Calculated properties

r2SCAN meta-GGA run on Ga2Al5Sb7 (R3m) finished: directionally averaged hole effective mass (harmonic mean) = 0.164 mₑ
vdW-DF2 run on Ba2MgSbO6 (Fm-3m) finished: average DOS within approximately ±0.2 eV of the Fermi level = 0.784 states/eV per atom, polycrystalline shear modulus in the Voigt-Reuss-Hill approximation = 56.94 GPa, Young's modulus (Voigt–Reuss–Hill average) = 144.6 GPa, elastic stiffness coefficient c11 = 163.2 GPa, elastic stiffness coefficient c12 = 74.96 GPa, elastic stiffness coefficient c44 = 67.52 GPa
r2SCAN meta-GGA run on IrCu3 (Pm-3m) finished: electron-phonon coupling strength λ = 0.260, electron MFP at 300 K = 8.632 nm
HSE06+D3(BJ) run on ScSiSe3 (R-3) finished: heat of formation = -1.24 eV per atom
r2SCAN meta-GGA run on Ag2GaBO4 (I-4) finished: volume per atom = 11.2 Å³ per atom
HSE06 hybrid DFT run on BeAl2Te2Se2 (P1) (remark: doubtful: it includes the strain energy of another functional's geometry) finished: BeAl2Te4–BeAl2Se4 mixing energy (I-4 endmembers as reference) = 17.57 meV atom⁻¹
TPSS run on ScZn3 (P63/mmc) finished: average DOS within approximately ±0.2 eV of the Fermi level = 0.486 states/eV per atom
DFT (PBEsol) run on CaPbSe2 (P4/mmm) (remark: without LO-TO splitting) finished: highest-frequency Γ mode without LO–TO splitting = 161 cm-1
SevenNet-0 (machine-learned potential) run on AgTlGeF6 (P312), under biaxial strain of -4.5% in the (0001) plane, other dimensions fixed finished: ΔE vs. the undeformed cell = 18.90 meV atom⁻¹, ⟨σ∥⟩ (tension positive) = -3.878 GPa
r2SCAN meta-GGA run on MnCo2Pd (P4mm), P = 3 GPa (remark: without LO-TO splitting) finished: highest-frequency Γ mode without LO–TO splitting = 271 cm-1
DFT (PBEsol) run on Ta3Ge5As (C2) finished: average DOS within approximately ±0.4 eV of the Fermi level = 0.343 states/eV per atom, polycrystalline shear modulus in the Voigt-Reuss-Hill approximation = 111.9 GPa, Young's modulus (Voigt–Reuss–Hill average) = 273.0 GPa, maximum zone-centre vibrational frequency of the computational cell = 255.0 cm-1, TaGe2–TaAs2 mixing energy (P6222 endmembers as reference) = -5.001 meV atom⁻¹, ν_VRH = 0.220
HSE06 hybrid DFT run on NaLi3B2F10 (C2/m), +0.5% biaxial strain in the (001) plane finished: lattice parameter along the a axis = 12.97 Å, cell length b = 5.379 Å, ρ = 2.380 g/cc, average distance from each atom to its closest neighbor = 1.617 Å, shortest F–neighbor distance in the first coordination shell = 1.392 Å, distance from F to its farthest first-shell neighbor = 1.983 Å
DFT (PBEsol) run on perovskite KMgF3 (Pm-3m) (remark: without LO-TO splitting) finished: highest-frequency Γ mode without LO–TO splitting = 469 cm-1; vs expt.: highest zone-centre phonon = 456.7 cm⁻¹ (single crystal, infrared reflectivity at room temperature)
r2SCAN meta-GGA run on Sr2CuSi (Amm2) finished: electron-phonon coupling strength λ = 0.362, electron MFP at 300 K = 5.441 nm
optPBE-vdW run on K4H4TeSSe2 (Cm) finished: directionally averaged hole effective mass (harmonic mean) = 0.919 mₑ
DFT-LDA run on W3NbC4 (Amm2) finished: heat of formation = -0.23 eV per atom